DFT results

Within LDA, Cd5ZnS5Se [P2, #3] is found to have a volume per atom of 23.8 Å3/atom.
Within PET-MAD-S 1.6 (machine-learned potential), YScN2 [P4/mmm, #123] is found to have a lowest ω_opt(Γ) (< 0 if imaginary) of 36.71 cm⁻¹.
Within optB88-vdW, Hf3Al3C5 [P6_3/mmc, #194] is found to have a density of states N(E) averaged over approximately E_F ± 0.4 eV of 0.083 states/eV per atom.
Within PBE+U, Mg16Eu2Pt7 [Cmmm, #65] is found to have a magnetization M of 0.57 μB/atom.
germania (GeO2) [I4/mmm, #139] was studied in PBEsol, where its calculated bandgap equals 2.91 eV. Experimentally, GeO2 (rutile, P42/mnm) has a band gap of 4.68 eV (10 K, optical absorption).
ordered In0.5Al0.5Sb [P-4m2, #115] (+1% biaxial strain in the (110) plane) was studied in PBEsol, where its average electron effective mass equals 0.03 m_e.
Within PBEsol, CdBe4Au3 [R3] is found to have a calculated bandgap of 0.00 eV.
Nb [Fm-3m] was studied in PBEsol, where its ρ_calc equals 8.549 g/cm^3, its nearest-neighbor distance averaged over all atoms equals 2.944 angstrom, its unit-cell edge length a equals 4.164 angstrom and its mean Nb-site bond distance (CN = 12) equals 2.944 angstrom. Measurements on Nb (bc cubic, Im-3m) find a density of 8.57 g/cm³ (293 K).